First-principles data

K3SmAs2S8 [C2/c] by optB88-vdW (remark: 4f levels left out) -> calculated electronic band gap 1.46 eV [lab value: band gap = 2.2 eV (UV/vis/NIR spectroscopy)]
wolframite-type MgWO4 [P2/c] by PBE0 -> volume 10.9 A^3/atom [lab value: volume = 10.98 Å³/atom (diffraction)]
B1 RbF by r2SCAN0 -> ion-clamped dielectric constant 1.97 [lab value: electronic permittivity = 1.86 (rocksalt, long-wavelength electronic)]
hexagonal NiS by PBE+D3 (remark: D3 may have made this false) -> total magnetic moment per atom 0.00 μ_B/atom
Ti2Ag [I4/mmm] by PET-OMat (a learned potential that was trained on PBE), at its own relaxed structure and not DFT's -> volume 17.3 A^3/atom
demicheleite-(Br) (BiSBr) [Pnma], on the r2SCAN+rVV10 structure by r2SCAN0 -> calculated electronic band gap 3.55 eV [lab value: optical gap = 1.96 eV (optical absorption)]
full-Heusler Co2MnSi by r2SCAN -> volume 10.9 A^3/atom [lab value: volume = 11.09 Å³/atom (diffraction)]
BaCoF4 [Cmc2_1] by PBE0 -> calculated minimum direct band gap 5.97 eV
Ba2ZnV2O8 [P2_1/c] by vdW-DF-cx -> cell parameter a 7.867 Å, unit-cell parameter b 16.069 Å, unit cell dimension c 6.145 Å, angle β between lattice vectors a and c 90.37 deg
B1 ThC by HSE06 -> cell parameter a 5.358 Å [lab value: a = 5.346 Å (fcc)]
Cs4Ge(P2Se6)2 [Pca2_1] by PBE+D3 -> cell parameter a 14.385 Å, unit-cell parameter b 7.497 Å, unit cell dimension c 24.547 Å [lab value: a = 14.327, b = 7.62, c = 24.63 Å (293 K, diffraction, on the paper's own axes)]
FeOCl [Pmmn] by PBE+U (remark: in its own antiferromagnetic order) -> total magnetic moment per atom 0.00 μ_B/atom
CsSmCdSe3 [Cmcm] by RPBE -> cell parameter a 4.434 Å, unit-cell parameter b 16.930 Å, unit cell dimension c 11.553 Å [lab value: a = 4.3, b = 15.779, c = 11.201 Å (153 K, diffraction, on the paper's own axes)]
Mn7SiO12 [I41/acd] by LDA -> Mn spin magnetic moment m_s 3.50 Bohr magnetons
K2ReH9 [P-62m] by r2SCAN -> formation energy from the elements -0.33 eV per atom
Zn3In2S6 [P3m1] by PBEsol -> volume 21.1 A^3/atom [lab value: volume = 22.29 Å³/atom (diffraction)]
CaAl4O7 [C2/c] by PBE0 -> calculated minimum direct band gap 6.56 eV
NaI [Fm-3m] by PBE -> highest zone-centre mode frequency (LO/TO splitting included) 163 cm⁻¹, LO phonon frequency at Γ 163 cm⁻¹ [lab value: zone-centre LO phonon = 176 cm⁻¹ (NaCl type)]
ThRh3 [Pm-3m] by PET-MAD (a learned potential that was trained on r2SCAN), at its own relaxed structure and not DFT's -> formation energy from the elements -0.78 eV per atom [lab value: formation enthalpy = -241 kJ/mol (high-temperature direct synthesis calorimetry)]
Ba2EuSbO6 [Fm-3m] by r2SCAN -> total magnetic moment per atom 0.60 μ_B/atom
cubic perovskite RbCaF3 by optB88-vdW -> volume 17.7 A^3/atom [lab value: volume = 17.56 Å³/atom (diffraction)]
FeGa3 [P4_2/mnm] by LAK -> speed of sound for longitudinal waves 5.57 km/s, v_T 3.38 km/s, θ_D 437 K [lab value: Debye temperature = 382 K (single crystal, calorimetric, T^3 term of heat capacity below 3 K)]
diamond-cubic Ge [Fd-3m] by PBE -> volume 23.9 A^3/atom [lab value: volume = 22.64 Å³/atom (298 K, diffraction)]
YbIn3 [Pm-3m] by BLYP -> cell parameter a 4.817 Å [lab value: a = 4.616 Å (ordered Cu3Au type)]
CsTmZnTe3 [Cmcm] by vdW-DF-cx -> cell parameter a 4.328 Å, unit-cell parameter b 16.645 Å, unit cell dimension c 11.436 Å [lab value: a = 4.347, b = 16.712, c = 11.516 Å (153 K, diffraction, on the paper's own axes)]
Lu5Ge3 [P6_3/mcm] by BEEF-vdW -> cell parameter a 8.316 Å, unit cell dimension c 6.230 Å [lab value: a = 8.24, c = 6.17 Å (hexagonal)]
Tl2SnS3 [C2/m] by PBE0 -> cell parameter a 24.077 Å, unit-cell parameter b 3.863 Å, unit cell dimension c 7.504 Å, angle β between lattice vectors a and c 90.21 deg
Ba3Bi2TeO9 [P-3c1] by r2SCAN -> volume 16.5 A^3/atom [lab value: volume = 16.41 Å³/atom (diffraction)]
Cu3CdTi4O12 [Im-3] by r2SCAN -> volume 10.1 A^3/atom [lab value: volume = 10.09 Å³/atom (diffraction)]
Cs2AgVS4 [Fddd], on the r2SCAN+rVV10 structure by HSE06 -> calculated electronic band gap 2.41 eV
HfAu2 [I4/mmm] by MS2 -> cell parameter a 3.515 Å, unit cell dimension c 8.653 Å [lab value: a = 3.527, c = 8.663 Å (MoSi2 type)]
CaF2 [Fm-3m] by BEEF-vdW -> cell parameter a 5.562 Å [lab value: a = 5.46 Å (host lattice for dilute Eu2+ doping)]